- YIr2P [I41/amd]: r²SCAN formation energy per atom -1.10 eV/atom
- TaNi4P2 [P42/mnm]: r²SCAN calculated VBM–CBM gap 0.00 eV
- silver aluminate [P63/mmc]: TASK calculated difference between the minimum direct gap and the fundamental gap with the TASK functional 1.09 eV
- NiVTe2 [P-3m1]: r²SCAN (remark: the magnetic order is undecided) largest local moment 2.43 μ_B, net magnetization 0.00 T, magnitude of the spin polarization at the Fermi level 0.00 %
- CuIn3Se5 [P1]: HSE06+D3 calculated VBM–CBM gap 1.27 eV; vs experimental value: CuIn3Se5 (phase not stated): band gap = 1.21 eV (ordered vacancy compound, depends on preparation)
- ternary skutterudite Ge3Ir2Se3 [R-3]: r²SCAN r2SCAN Boltzmann-transport lattice thermal conductivity κl along the best-conducting direction at 300 K 9.95 W m-1 K-1
- Ba2TeF2 [I4/mmm]: rev-vdW-DF2 magnetic moment 0.00 μB per atom
- Mg2In2Se5 [P-3m1]: r2SCAN+rVV10 r2SCAN Boltzmann-transport lattice thermal conductivity κl along the best-conducting direction at 300 K 4.84 W m-1 K-1
- K3BAs2 [C2/c]: rev-vdW-DF2 formation energy per atom -0.39 eV/atom
- Ag4Mo5O17 [P-1]: r²SCAN formation energy per atom -1.67 eV/atom
- V2B3 [Cmcm]: r²SCAN bulk resistivity at room temperature 13.0 μΩ cm
- InAl2P3 [Cmc21]: r²SCAN mass density 3.28 g/cm³, energy above the convex hull of competing phases 3 meV atom⁻¹, E_coh per atom 3.91 eV/atom
- tetraindium tritelluride [Pnnm]: r2SCAN+rVV10 lattice thermal conductivity along the a axis at 300 K from the Boltzmann transport equation with r2SCAN 0.61 W m-1 K-1, phonon thermal conductivity along b at 300 K from r²SCAN Boltzmann transport calculations 0.49 W m-1 K-1, c-axis lattice thermal conductivity at 300 K from the Boltzmann transport equation with r2SCAN 0.91 W m-1 K-1, mean free path above which phonons carry half of the heat at 300 K (Boltzmann transport, r²SCAN) 29.5 nm, mean κ_lat at 300 K with no phonon–isotope scattering (r2SCAN phonon BTE) 0.67 W m-1 K-1, four-phonon (4ph) share of scattering among the phonons responsible for heat transport at 300 K from the Peierls–Boltzmann equation in r2SCAN 17.0 %
- SrAg2 [Imma]: OFR2 volume 24.7 Å3/atom; vs experimental value: volume = 25.57 Å³/atom (diffraction)
- LaIn3 [Pm-3m], spin-orbit: if heavy: anisotropic Eliashberg theory in r2SCAN anisotropic Eliashberg Tc (r2SCAN, with any spin-orbit correction) 1.5 K
- CaZn2 [Imma]: r²SCAN mass density 4.59 g/cm³, energy above the convex hull of competing phases -35 meV atom⁻¹, E_coh per atom 1.99 eV/atom, D(EF) 0.46 per eV per atom
- SnV2O6 [P-31m]: r2SCAN+DMFT at 600 K with no U on the anions DMFT optical conductivity integrated up to 0.5 eV, normalized to the band-structure value 77 %, T_vis of a 10 nm film from DMFT 78.6 %, α_sol (flat metal surface, DMFT) 73 %, optical absorption coefficient α at λ = 633 nm (DMFT) 8.1 per μm, DMFT reflectance at 633 nm 14 %, Eg from paramagnetic DMFT optics 0.0 eV
- TlNbB2O6 [Pna21]: r²SCAN calculated direct gap Eg^dir 4.04 eV
- Y5AuSe4 [I4/m]: r2SCAN+rVV10 magnetic moment 0.00 μB per atom
- Ruddlesden-Popper Sr3Cr2O7: r2SCAN+U shear elastic modulus 82 GPa, Young's modulus of elasticity 207 GPa
- YMn2Pd9 [P4/mmm]: r2SCAN, with independent particles extinction coefficient κ of the film at a wavelength of 193 nm 1.82, film RI at 193 nm 1.10
- PdSeS [P212121]: HSE06+D3 calculated direct gap Eg^dir 1.49 eV, mass density 6.13 g/cm³, energy above the convex hull of competing phases 11 meV atom⁻¹; vs experimental value: PdSeS (alloy, Pbca): band gap = 0.65 eV
- Sr4Nb25O40(001) surface [P2/m]: r²SCAN specific surface energy 0.73 J m-2
- Sn2SeS [P21/c]: r2SCAN+rVV10 incompressibility 31 GPa